PBE+D3(BJ) run on rhombohedral Al₂TeSe [R3m, No. 160] (remark: doubtful) finished: unit cell dimension c = 24.91 Å
GGA-PBEsol run on corundum V₂O₃ [R3̄c, No. 167] finished: mean atomic volume = 9.4 A^3/atom; vs lab value: volume = 9.91 Å³/atom (diffraction)